Calculations on HfTiB4 (No. 191) (+1.2% uniaxial strain along [0001]) with LAK yield a volume of 9.4 Å^3/atom. With PW91, we obtain for CSi4 (No. 166) a DOS within ~0.2 eV of E_F of 0.150 states/eV per atom. With PET-MAD-S 1.6 (machine-learned potential), we obtain for Li2PdAg (Fm-3m) (remark: without LO-TO splitting) a top zone-centre optical mode of 412 1/cm. Calculations on FeCo2Ni4Cu (Pmm2) with EAM (force field) yield a bulk modulus B of 164 GPa. Calculations on V6OsGe (No. 200) with MACE-MPA-0 (machine-learned potential) yield a volume of 13.4 Å^3/atom. Calculations on Hf8C5 (No. 166) (+1% biaxial strain in the (0001) plane) with DFT (LDA) yield a DOS within ~0.4 eV of E_F of 0.420 states/eV per atom. When K2MnF4 (I4/mmm) is measured, the ordered moment is 4.5 μB (tetragonal, for Mn, neutron diffraction). With PBE+U, we obtain for potassium tetrafluoromanganate(II) (No. 139) a largest local spin magnetic moment μ_spin of 4.651 Bohr magnetons. Calculations on TiNiSi4 (No. 166) (+1% uniaxial strain along [11-20]) with DFT-PBE yield a DOS within ~0.2 eV of E_F of 0.345 states/eV per atom. With DFT-PBE, we obtain for cementite (Fe3C) (Pnma) (-2% uniaxial strain along [001]) a maximum distance from C to its first-shell neighbors of 2.007 Å and an average transverse strain of 0.643 %. Calculations on GeSi4C4Sn (No. 156) (at 6 GPa) with DFT-PBE yield a DOS within ~0.2 eV of E_F of 0.188 states/eV per atom. With DFT-PBE, we obtain for Au5Ag6Al3 (No. 156) (remark: doubtful: it includes the strain energy of another functional's geometry) a formation energy per atom of -0.06 eV per atom. Experiment gives Rb2PtI6 (Fm-3m) a volume of 39.20 Å³/atom (diffraction). Calculations on Rb2PtI6 (Fm-3m) with PET-OMat-S (machine-learned potential) yield a volume of 42.5 Å^3/atom.